Computed values

PET-OMat-S (machine-learned potential) run on C (Fd-3m, cubic) finished: bulk modulus K = 424 GPa; vs experiment: bulk modulus 442 GPa (diamond, ultrasonic measurement)
HSE06 run on W2MoVTe8 (P3m1), -1.5% biaxial strain in the (0001) plane finished: calculated energy gap = 0.6 eV
MACE-MPA-0 (machine-learned potential) run on NaGaO₂ (R-3m, rhombohedral) finished: average volume per atom = 13 Å^3/atom; vs experiment: NaGaO2 (Pna21): volume 13.12 Å³/atom (diffraction)
r2SCAN run on MgScAu (P-62m) finished: unit-cell edge length a = 7.329 Å, cell parameter along the c axis = 3.887 Å, calculated density = 7.335 g/cm^3, ⟨dNN⟩ = 2.797 Å
rev-vdW-DF2 run on PbHgTe₂ (Amm2, orthorhombic) finished: D(E) averaged from about 0.2 eV below to about 0.2 eV above EF = 0.584 states/eV per atom
CAM-B3LYP run on Sc₂S₂Te (P-3m1, trigonal) finished: calculated energy gap = 4.3 eV
AM05 run on rocksalt HgO (Fm-3m, cubic), at a pressure of 8 GPa finished: average volume per atom = 14 Å^3/atom; vs experiment: HgO (Imm2) at ambient pressure: volume 16.13 Å³/atom (diffraction)
PBEsol run on CN (Pnnm, orthorhombic), at a pressure of 8 GPa (remark: doubtful: the k-points may have missed a band edge, or a crossing of bands) finished: effective mass of electrons = 0.99 m_e
MACE-MPA-0 (machine-learned potential) run on ordered In₂Si₁.₅Ge₀.₅O₇ (R-3m, rhombohedral) (remark: without LO-TO splitting) finished: highest optical phonon frequency at Γ = 815 cm⁻¹
r2SCAN run on Pd2Ir3Ni2 (R3m) finished: calculated density = 16.01 g/cm^3, ⟨dNN⟩ = 2.559 Å, unit-cell edge length a = 2.697 Å, cell parameter along the c axis = 44.81 Å, mean Ir-site bond distance (CN = 12) = 2.673 Å
MS-B86bl run on Ti₂Ag₅ (I4/mmm, tetragonal) finished: average volume per atom = 17 Å^3/atom
HSE12 run on Ca₂HfFeO₆ (Fm-3m, cubic) finished: largest atomic spin magnetic moment = 1.788 μB